Task: estimate the EAM (force field) result for Mo$_7$Ag [P4/mmm, No. 123] (remark: without LO-TO splitting).
Answer: highest zone-center phonon frequency 277 cm⁻¹

Q: What does CHGNet 0.3.0 (machine-learned potential) give for hexagonal TiB$_2$ (remark: without LO-TO splitting)?
A: The highest zone-center phonon frequency is 636 cm⁻¹.

Task: estimate the DFT (PBEsol) result for BaHOBr [P6$_3$mc, No. 186] (remark: without LO-TO splitting).
Answer: highest zone-center phonon frequency 3612 cm⁻¹

Task: estimate the DFT (PBEsol) result for IrCu [P4mm, No. 99] (remark: without LO-TO splitting).
Answer: highest zone-center phonon frequency 250 cm⁻¹

Task: estimate the r2SCAN+rVV10 result for SnGeSb2S5 [R3m] (remark: without LO-TO splitting).
Answer: highest zone-center phonon frequency 304 cm⁻¹

Task: estimate the PET-OMat-S (machine-learned potential) result for ScHfZnIn [P4mm, No. 99] (remark: without LO-TO splitting).
Answer: highest zone-center phonon frequency 193 cm⁻¹

Task: estimate the BEEF-vdW result for AgAl2AsSe2 [I-4m2] (remark: without LO-TO splitting).
Answer: highest zone-center phonon frequency 390 cm⁻¹

Task: estimate the HSE06 hybrid DFT result for trigonal LiNbO$_3$ (+0.5% biaxial strain in the (11-20) plane) (remark: without LO-TO splitting).
Answer: highest zone-center phonon frequency 912 cm⁻¹
Measurements on unstrained LiNbO3 (R-3) find a highest zone-centre phonon of 738 cm⁻¹ (powder, Raman scattering).